Calculated properties

K2Zn2AsSb (space group P-6m2, No. 187); DFT-PBEsol; enthalpy of formation: -0.4 eV atom⁻¹
Li2Sr2BrCl5 (space group P1); hybrid DFT (HSE06); enthalpy of formation: -2.3 eV atom⁻¹
Mo2S3Se (space group Pm, No. 6); rev-vdW-DF2; enthalpy of formation: -0.8 eV atom⁻¹
BaInAl2Ge (space group Imm2, No. 44); DFT-PBEsol; enthalpy of formation: -0.3 eV atom⁻¹
TaRh2Al (space group Fm-3m, No. 225); DFT-PBEsol; enthalpy of formation: -0.7 eV atom⁻¹
Be2HgZnSe4 (space group Cm); DFT (LDA) (remark: doubtful: it includes the strain energy of another functional's geometry); enthalpy of formation: -0.5 eV atom⁻¹
Ba2Sb (space group Fm-3m, No. 225); PET-OMat-S (machine-learned potential); enthalpy of formation: -0.9 eV atom⁻¹
CuNi5B6 (space group Cm); DFT-PBEsol; enthalpy of formation: 0.0 eV atom⁻¹
HfRh3B (space group Pm-3m, No. 221); MACE-MPA-0 (machine-learned potential); enthalpy of formation: -0.8 eV atom⁻¹
Mg2Y2LuIn (space group P-3m1, No. 164); MS-PBEl; enthalpy of formation: -0.3 eV atom⁻¹
Y2Ag2ZnHgGa4 (space group C222, No. 21); DFT (r2SCAN); enthalpy of formation: -0.4 eV atom⁻¹
NbRu (space group Pmmn); hybrid DFT (HSE06) (remark: doubtful: it includes the strain energy of another functional's geometry); enthalpy of formation: 0.0 eV atom⁻¹
HfTiGe2O8 (space group Pmmm); DFT-PBEsol; enthalpy of formation: -2.5 eV atom⁻¹
TaAgAl (space group Imma, No. 74); optPBE-vdW; enthalpy of formation: 0.0 eV atom⁻¹
Y2Ir3Cu (space group R-3m, No. 166); DFT (LDA); enthalpy of formation: -0.7 eV atom⁻¹
VGa (space group Cmcm, No. 63); r2SCAN+rVV10; enthalpy of formation: -0.2 eV atom⁻¹
MgZrIrCo (space group F-43m, No. 216); RPA@r2SCAN; enthalpy of formation: -0.5 eV atom⁻¹
Nb2W2O11 (space group R-3m, No. 166); DFT (LDA) (remark: doubtful: it includes the strain energy of another functional's geometry); enthalpy of formation: -2.7 eV atom⁻¹
KAgCdS2 (space group P2/c, No. 13); PET-MAD-S 1.6+D3(BJ) (machine-learned potential); enthalpy of formation: -0.9 eV atom⁻¹
K4SiCN4 (space group C2/m, No. 12); hybrid DFT (HSE06); enthalpy of formation: -0.2 eV atom⁻¹
As3SbSe2Te4 (space group R3m, No. 160); r2SCAN+D3(BJ); enthalpy of formation: 0.0 eV atom⁻¹
TiNiPtAl (space group F-43m); DFT-PBEsol; enthalpy of formation: -0.8 eV atom⁻¹
Sr3CaS4 (space group Cmmm); MACE-MPA-0 (machine-learned potential); enthalpy of formation: -2.1 eV atom⁻¹
Ba3Mg5Ge4 (space group P-43m, No. 215); DFT (r2SCAN); enthalpy of formation: -0.3 eV atom⁻¹
LiZr3 (space group Pmmn, No. 59); SCAN (remark: doubtful: it includes the strain energy of another functional's geometry); enthalpy of formation: 0.2 eV atom⁻¹
Sc3N (space group R-3c, No. 167); DFT (r2SCAN); enthalpy of formation: -1.0 eV atom⁻¹
AgAlSiS4 (space group I-4, No. 82); DFT (LDA); enthalpy of formation: -0.8 eV atom⁻¹
MgSnS2 (space group P3m1, No. 156); SCAN; enthalpy of formation: -1.0 eV atom⁻¹
Sr2BaIn (space group P4mm); SevenNet-0 (machine-learned potential); enthalpy of formation: -0.3 eV atom⁻¹
W5Nb3 (space group Pm, No. 6); hybrid DFT (HSE06) (remark: doubtful: it includes the strain energy of another functional's geometry); enthalpy of formation: 0.1 eV atom⁻¹
Mo4Cu3Pt (space group Cmm2, No. 35); DFT (r2SCAN); enthalpy of formation: 0.1 eV atom⁻¹
chromium diboride (CrB2) (space group P6_3/mmc, No. 194); r2SCAN-L; enthalpy of formation: -0.4 eV atom⁻¹ [measured: CrB2 (P6/mmm): formation enthalpy -119.4 kJ/mol, or -0.4125 eV/atom (298 K, solute-solvent drop calorimetry)]